Formula, Space group, System, Theory, Remark, Result, observed
MgZnO2, "Cmmm, #65", -, DFT (PBE), -, volume 13 Å³ per atom, -
SnGe5N8, "Pm, #6", -, DFT (PBEsol), -, average electron effective mass 0.22 m_0, -
ZrO2, "P42/nmc, #137", -, SevenNet-l3i5 (machine-learned potential), -, VRH shear modulus G 42.93 GPa; E_Hill 118.1 GPa; C11 329.4 GPa; C12 215.3 GPa; C13 48.95 GPa; C33 229.8 GPa, "Young's modulus = 207 GPa (tetragonal, ceramic); ZrO2 (phase not stated): shear modulus = 95 GPa (ceramic, 298 K, dense, CaO-stabilised)"
NbTi3O8, Pmm2, -, MACE-MPA-0 (machine-learned potential), without LO-TO splitting, ω_max(Γ) 799 cm^-1, -
SrGaSnH, "P3m1, #156", -, GW (G₀W₀@PBE), -, theoretical Eg (direct) 0.789 eV, -
LaScO3, "C2/m, #12", -, r2SCAN meta-GGA, -, harmonic mean of the directional hole effective masses 1.703 m_0, -
InGaAs2, Cm, -, SCAN, doubtful: it includes the strain energy of another functional's geometry, E_f -0.3 eV atom⁻¹, -
TaNb3V2C6, "C2/m, #12", -0.8% uniaxial strain along [010], DFT (PBEsol), -, volume 10 Å³ per atom, -
Zn2SnGeO6, "R3, #146", -3% biaxial strain in the (0001) plane, HSE06@PBE, -, theoretical VBM–CBM gap 3.1 eV, -
NaYBi6, "P4/mmm, #123", -3% biaxial strain in the (001) plane, revPBE, -, volume 32 Å³ per atom, -
KNi2Se2, "I4/mmm, #139", +2.4% biaxial strain in the (001) plane, DFT (PBEsol), -, cell parameter a 3.969 Å; unit-cell parameter c 12.38 Å; crystal density 5.354 g/cm3; average distance from each atom to its closest neighbor 2.553 Å; minimum first-shell coordination distance d_min of Se 2.353 Å; largest Se–ligand distance in the first coordination shell 2.353 Å, "unstrained KNi2Se2 (I4/mmm): a = 3.904, c = 13.443 Å (diffraction)"
GeSi7, "Pmm2, #25", -, HSE06 hybrid DFT, -, theoretical VBM–CBM gap 1.1 eV, -
Ag5NiSn2, "Pm, #6", -, r2SCAN meta-GGA, -, E_f 0.1 eV atom⁻¹, -
zinc-blende GaAs, F-43m, +3% uniaxial strain along [110], MACE-MPA-0 (machine-learned potential), -, strain energy 5.457 meV per atom; tension-positive uniaxial stress 2.397 GPa, -
InAl2N3, Cmc21, -2% biaxial strain in the (001) plane, PET-OMat-S (machine-learned potential), -, strain energy 12.06 meV per atom; ⟨σ∥⟩ (tension positive) -8.159 GPa, -
PdSeS, Pca21, -, rVV10, -, cell parameter a 7.590 Å; lattice parameter b 5.853 Å; unit-cell parameter c 5.759 Å; crystal density 5.646 g/cm3; average distance from each atom to its closest neighbor 2.321 Å; minimum first-shell coordination distance d_min of Pd 2.386 Å, -
β-Nb2N, P-31m, "+2.4% biaxial strain in the (0001) plane, other dimensions held", DFT (PBEsol), -, D(E) averaged from about 0.2 eV below to about 0.2 eV above EF 0.418 states/eV per atom; strain energy 28.16 meV per atom; ⟨σ∥⟩ (tension positive) 13.28 GPa, -
RbV2O5, "Pmmn, #59", -, r²SCAN+rVV10, -, maximum local spin moment 0.587 μB, -
CoAuAl, "P3m1, #156", -, DFT (PBEsol), -, crystal density 11.09 g/cm3; average distance from each atom to its closest neighbor 2.511 Å; cell parameter a 2.815 Å; unit-cell parameter c 6.174 Å; ⟨d⟩ from the Au site to its 12 NNs 2.775 Å, -
CuBiCl4, -, sheet, DFT (PBEsol), -, conduction band minimum below the vacuum level 4.2 eV, -
W2MoS3Se3, -, "free-standing 2D crystal, +1.2% uniaxial strain in its plane, at right angles to a shortest lattice vector", DFT (PBEsol), -, strain energy 1.548 meV per atom; uniaxial stress (tension positive) 1.505 N/m, -
Fe2CoNi, "P4mm, #99", +1.5% uniaxial strain along [100], EAM (force field), -, volume 11 Å³ per atom, -
BaTe3, "P-421m, #113", "+2.4% uniaxial strain along [100], other dimensions held", PET-OMat-S (machine-learned potential), -, strain energy 2.629 meV per atom; tension-positive uniaxial stress 0.995 GPa, -
Ga4Se3S, P3m1, -3% biaxial strain in the (0001) plane, r²SCAN+D3(BJ), -, cell parameter a 3.599 Å; unit-cell parameter c 32.33 Å; crystal density 5.017 g/cm3; average distance from each atom to its closest neighbor 2.393 Å; minimum first-shell coordination distance d_min of Se 2.413 Å; largest Se–ligand distance in the first coordination shell 2.414 Å, -
SrRuO3, "Cmcm, #63", -, DFT (PBEsol), -, D(E) averaged from about 0.2 eV below to about 0.2 eV above EF 0.560 states/eV per atom; total-energy difference E − E_Imma 29.57 meV per atom, -
NiZnSn2, "P-3m1, #164", -, PW91, -, D(E) averaged from about 0.2 eV below to about 0.2 eV above EF 0.386 states/eV per atom; mean Fermi velocity ⟨vF⟩ 8.867 10⁵ m/s, -
InGa3Al2P6, "Cm, #8", -, DFT (PBEsol), -, harmonic mean of the directional hole effective masses 0.315 m_0, -
SnSeTe, P3m1, -, PBE+D3(BJ), -, cell parameter a 4.116 Å; unit-cell parameter c 5.548 Å; crystal density 6.635 g/cm3; average distance from each atom to its closest neighbor 2.891 Å; minimum first-shell coordination distance d_min of Te 2.970 Å; largest Te–ligand distance in the first coordination shell 3.232 Å, -
TaMoSe4, -, "sheet, -1% uniaxial strain in its plane, at right angles to a shortest lattice vector", PET-OMat-S (machine-learned potential), -, strain energy 0.574 meV per atom; uniaxial stress (tension positive) -0.542 N/m, -
beta-CuI, "P-3m1, #164", -, rSCAN, -, theoretical VBM–CBM gap 2.1 eV, CuI (F-43m): band gap = 2.95 eV (298 K)
HfSnO4, P21/c, -, DFT (PBEsol), doubtful: it includes the strain energy of another functional's geometry, E_f -2.7 eV atom⁻¹, -
CuAu-ordered Ga2PAs, P-4m2, -, DFT (PBEsol), -, volume 21 Å³ per atom, -